Q: What does PBEsol give for AlO7ScSi2 (C2, no. 5)?
A: The formation energy is -3.11 eV atom⁻¹.

Q: What does LDA give for cubic spinel Ga2O4Zn?
A: The calculated band gap is 2.15 eV.

Q: What does PBEsol give for CeBrCl2 (Pm)?
A: The volume is 26.4 Å^3/atom.

Q: What does GFN1-xTB (tight binding) give for AgCuHgI4 (P222, no. 16) (under biaxial strain of -1% in the (001) plane)?
A: The volume is 36.0 Å^3/atom.

Q: What does SevenNet-l3i5+D3(BJ) (machine-learned potential) give for gray As (R-3m) (remark: without LO-TO splitting)?
A: The highest-frequency Γ mode without LO–TO splitting is 235 cm-1.
In the lab, it shows a highest zone-centre phonon of 256 cm⁻¹ (at room temperature, by Raman spectroscopy, on a single crystal).

Task: estimate the PBEsol result for GeHgSe2 (Pmn21, no. 31) (under biaxial strain of +1.2% in the (001) plane).
Answer: elastic strain energy 1.200 meV atom⁻¹ and mean in-plane normal stress in the tension-positive convention 0.709 GPa

Q: What does PBE give for fluorite-type Al2Cu (remark: without LO-TO splitting)?
A: The highest-frequency Γ mode without LO–TO splitting is 273 cm-1.

Task: estimate the PBE result for Ca2Cl2O2Zn (I4/mmm, no. 139).
Answer: harmonic mean of the directional hole effective masses 0.720 mₑ

Task: estimate the PBEsol result for C2MgNa2O6 (R-3, no. 148).
Answer: me* 1.14 mₑ

Q: What does HSE06 give for a freestanding sheet of MoTe2?
A: The valence band maximum below the vacuum level is 5.22 eV.

Q: What does PBE give for HfZrNb2O8 (Pmm2) (+1.5% biaxial strain in the (001) plane) (remark: doubtful: the average over energy may be far from the value at the Fermi level itself, and can even change the other way)?
A: The mean density of states in a window of roughly ±0.4 eV centred on EF is 0.506 states/eV per atom.

Q: What does PBEsol give for NbSbSr2Te6 (P-3m1, no. 164)?
A: The volume is 33.9 Å^3/atom.

Q: What does mBJ give for wurtz-stannite CdLi2S4Sn (under biaxial strain of +1.5% in the (010) plane)?
A: The me* is 0.41 mₑ.

Task: estimate the Tersoff (force field) result for O2Si (Pna21, no. 33) (-0.75% [001] uniaxial strain).
Answer: elastic strain energy 0.250 meV atom⁻¹ and uniaxial tensile stress (negative in compression) -0.682 GPa

Q: What does PBE+D3(BJ) give for CdCuS2 (P3m1, no. 156)?
A: The volume is 20.9 Å^3/atom.

Q: What does HSE06@PBE give for α-Br3CsSn?
A: The calculated direct band gap is 0.888 eV.

Task: estimate the PBE result for HfN5Nb4 (I4/m, no. 87) (under +4.5% shear between [001] and [100]).
Answer: mean density of states in a window of roughly ±0.2 eV centred on EF 0.322 states/eV per atom, elastic strain energy 6.665 meV atom⁻¹ and tangential stress 4.315 GPa

Q: What does r2SCAN+D4 give for MgSiP2 (Pna21)?
A: The calculated band gap is 2.13 eV.
Experiment gives MgSiP2 (chalcopyrite, I-42d) a band gap of 2.34 eV (UV-vis-NIR transmittance).

Task: estimate the PBE result for Bi2MgTiZr2 (Immm, no. 71).
Answer: volume 23.1 Å^3/atom

Q: What does PBEsol give for Zr5C2N3 (R-3m) (remark: doubtful)?
A: The mean density of states in a window of roughly ±0.2 eV centred on EF is 0.249 states/eV per atom.

Q: What does rVV10 give for MgO2Sn (P4mm, no. 99)?
A: The volume is 18.0 Å^3/atom.

Q: What does rev-vdW-DF2 give for SnGeSe2 (R3m)?
A: The volume is 26.0 Å^3/atom.

Q: What does MACE-MPA-0 (machine-learned potential) give for Se8Ta3 (R-3, no. 148)?
A: The K0 is 34 GPa.

Task: estimate the PBE result for LaMn2Zn3 (Cmcm, no. 63).
Answer: volume 18.8 Å^3/atom